DFT results

At the r²SCAN level, CaMgSiO4 in Pnma shows a volume of 11.3 Å³/atom. Experiment gives CaMgSiO4 (Pnma) a volume of 12.20 Å³/atom (diffraction). According to r²SCAN, KCuPO4 in Cmce has an elastic constant (C44) of 18.2 GPa, an elastic constant (C55) of 14.3 GPa and an elastic constant (C66) of 32.7 GPa.